Formula & Space group & System & Functional & Result & expt. \\
\hline
yttrium lutetium tantalum oxide (YLuTa2O8) & C2 & uniaxial strain ε = +3% along [010] & PBE0@PBE & theoretical direct band gap 6.914 eV & - \\
ordered InTe0.5Se0.5 & P-6m2 & - & HSE06 & theoretical direct band gap 0.696 eV & - \\
CaMg2Sb2 & P-3m1 & - & HSE06@PBE & theoretical direct band gap 1.988 eV & - \\
orthorhombic lanthanum chromite & - & ferromagnetic (110) sheets with alternating magnetization & HSE06 & theoretical direct band gap 4.440 eV; max. atomic spin moment m_s 2.418 μ_B & LaCrO3 (orthorhombic, Pnma): optical gap = 3.4 eV (optical measurement); LaCrO3 (perovskite, Pnma): ordered moment = 2.8 μB (for Cr) \\
magnesium zinc oxide (Mg4Zn3O7) & R-3m & uniaxial strain ε = +2.25% along [0001] & LDA & theoretical direct band gap 2.508 eV & - \\
ordered InAs0.75P0.25 & P-43m & - & HSE06 & theoretical direct band gap 0.386 eV & - \\
hafnium zirconium tin selenide (HfZrSnSe6) & P3m1 & - & HSE06 & theoretical direct band gap 1.624 eV & - \\
ZrO2 (zirconia) & P3_121 & - & HSE06 & theoretical direct band gap 6.149 eV & ZrO2 (monoclinic, P21/c): smallest direct gap = 5.3 eV (electron energy loss spectroscopy) \\